crystal, symmetry, system, measured, method, remark, result
P2 Pd1 S6, Pmna, -, -, hybrid DFT (HSE06), -, effective mass of electrons 1.16 m0
Ba4MgSe5, R-3m, -, -, mBEEF, -, hole conductivity effective mass (directional harmonic mean) 0.828 m0
InAl5As4P2, P3m1, -, -, PET-OMAD-S (machine-learned potential), -, B_0 70 GPa
Ni2CuSn, P63/mmc, -, Ni2CuSn (Fm-3m): volume = 13.05 Å³/atom (diffraction), PET-OMat-S (machine-learned potential), -, mean atomic volume 14.2 Å3/atom
As1 Mg1 P1 Si1, I2_12_12_1, -, -, PET-MAD-S 1.6 (machine-learned potential), without LO-TO splitting, highest Γ-point phonon frequency 451 1/cm
C1 N1, Pnnm, -3% (010) biaxial strain, -, PET-OMat-S (machine-learned potential), -, strain energy 35.27 meV/atom; average in-plane stress (tensile positive) -28.79 GPa
Cd1 Mg4 S4 Se1, I-4m2, -4.5% (110) biaxial strain, -, DD-r2SCANH, -, theoretical lowest direct band-gap energy E_dir 4.549 eV
black P, Cmce, under +3% shear between [100] and [001], "unstrained P (black phosphorus (orthorhombic), Cmce): band gap = 0.33 eV (4.4 K, scanning tunneling spectroscopy)", r2SCAN+rVV10, -, theoretical E_g 0.00 eV
La3 O1 Y1, Pm-3m, -, -, BEEF-vdW, -, ΔH_f -1.17 eV per atom
Na2BaS2, P-3m1, -, -, DD-r2SCANH, -, theoretical E_g 4.97 eV
Ru1 Ta3 W2, P3m1, -, -, DFT (PBEsol), -, "lowest zone-center optical phonon frequency (negative if imaginary) 135.5 1/cm; ρ_ab (phonon-limited, 300 K) 8.907 uOhm cm; c-axis electron-phonon resistivity at room temperature 9.595 uOhm cm; electron-phonon coupling constant λ 0.256; conduction-electron mean free path at room temperature 13.22 nm"
Ag1 Ge1 Zn1, F-43m, -, -, DFT (r2SCAN), without LO-TO splitting, highest Γ-point phonon frequency 168 1/cm
Cs2 La2 S1 Se3, P3m1, -, -, DFT (PBEsol), -, mean atomic volume 33.9 Å3/atom
Mn3 Nb2 V1, P4/mmm, -, -, DFT (r2SCAN), -, mean atomic volume 13.4 Å3/atom
cubic CaIn2S4, -, -, -, DFT (LDA), doubtful: it includes the strain energy of another functional's geometry, ΔH_f -1.07 eV per atom
scheelite-type SrMoO4, -, -, "static permittivity = 9.49 (ceramic, microwave frequency)", LDA+U, -, ε_s 10.0
trigonal Ti2C, R-3m, -, -, PBEsol+DMFT, -, theoretical E_g 0.00 eV
Mg1 Se1 Te2 Zn2, Imm2, -, -, DFT (PBEsol), -, lowest zone-center optical phonon frequency (negative if imaginary) 53.39 1/cm; mean electronic dielectric constant ε_∞ 7.311; long-wavelength index of refraction (isotropic average) 2.704
SeO2, P42/mbc, -1% biaxial strain in the (001) plane, -, mBJ, -, theoretical E_g 4.79 eV
Hf2TaN3, C2/m, -, -, DFT (LDA), -, mean atomic volume 10.8 Å3/atom
Al2 Cd1 Cl8 Zn1, P1, -, -, HSE06+D3(BJ), -, theoretical E_g 4.13 eV
Ag1 Pt2 Zn1, I-4m2, -, -, PET-OMat-S (machine-learned potential), -, B_0 161 GPa
BaMgCd, P-6m2, -, -, PET-OMAD-S (machine-learned potential), -, mean atomic volume 32.3 Å3/atom
Al1 Nb2 Ru6 Ti3, C2/m, -, -, HISS, -, mean atomic volume 14.4 Å3/atom
Cu2 La1 O4 Sc1, P-3m1, using the YScCu2O4 cell parameters, -, hybrid DFT (HSE06), -, theoretical E_g 3.44 eV
As2 Na2 Th1, P-3m1, +2.4% (11-20) biaxial strain, -, hybrid DFT (HSE06), -, mean atomic volume 27.3 Å3/atom
Ag2 Ca1 Ge2, I4/mmm, "ε = +2% along [110], all other strain components zero", -, DFT (r2SCAN), without LO-TO splitting, highest Γ-point phonon frequency 251 1/cm
Co1 Nb1 Pb1, F-43m, -, -, DFT (LDA), without LO-TO splitting, highest Γ-point phonon frequency 244 1/cm
Zn3Te2Cl2, I213, -, -, DFT (PBEsol), -, theoretical E_g 1.70 eV
As3 B2 In4 Sb3, P3m1, using the Ga4B2As3Sb3 cell parameters, -, optB88-vdW, -, density of states N(E) averaged over approximately E_F ± 0.4 eV 0.223 states/eV per atom
ordered CdSe0.25Te0.75, P4/mmm, -, -, HISS, -, theoretical E_g 0.00 eV
1T-HfS2, P-3m1, at 1 GPa, "HfS2 (1T, P-3m1) at ambient pressure: highest zone-centre phonon = 340.2 cm⁻¹ (300 K, Raman scattering)", HSE06+D3(BJ), without LO-TO splitting, highest Γ-point phonon frequency 353 1/cm